{"formula": "orthorhombic intermetallic Ir2Co4Ni", "sg": "No. 44", "xc": "r2SCAN", "volume [Å³/atom]": 12}
{"formula": "ZrMo2O8", "sg": "C2/c", "xc": "PBEsol", "volume [Å³/atom]": 13, "observed": "volume = 13.00 Å³/atom (diffraction)"}
{"formula": "tetragonal intermetallic ZrPd3", "sg": "No. 139", "xc": "PBEsol", "volume [Å³/atom]": 16, "observed": "ZrPd3 (P63/mmc): volume = 15.74 Å³/atom (diffraction)"}
{"formula": "trirutile WV2O6", "xc": "MACE-MPA-0 (machine-learned potential)", "volume [Å³/atom]": 11, "observed": "volume = 10.54 Å³/atom (diffraction)"}
{"formula": "tetragonal intermetallic TiVPt6", "sg": "No. 123", "xc": "PBEsol", "volume [Å³/atom]": 15}
{"formula": "tetragonal intermetallic Ta2WAl", "sg": "No. 123", "xc": "PBEsol", "volume [Å³/atom]": 17}
{"formula": "rhombohedral intermetallic Sr2PdZn", "sg": "No. 160", "xc": "SevenNet-0 (machine-learned potential)", "volume [Å³/atom]": 35}
{"formula": "monoclinic Al1 Mg2 Na1 S3 Se1", "sg": "No. 8", "xc": "optB88-vdW", "volume [Å³/atom]": 24}
{"formula": "tetragonal intermetallic OsIn3", "sg": "No. 136", "xc": "PBEsol", "volume [Å³/atom]": 22}
{"formula": "cubic silver molybdenum tungsten oxide Ag4MoWO8", "sg": "No. 216", "xc": "PET-OMat-S (machine-learned potential)", "volume [Å³/atom]": 15}
{"formula": "orthorhombic tantalum vanadium silicide Ta4VSi", "sg": "No. 38", "xc": "PBEsol", "volume [Å³/atom]": 16}
{"formula": "hexagonal intermetallic Ti2Sn", "sg": "No. 194", "xc": "r2SCAN", "volume [Å³/atom]": 18, "observed": "volume = 17.81 Å³/atom (diffraction)"}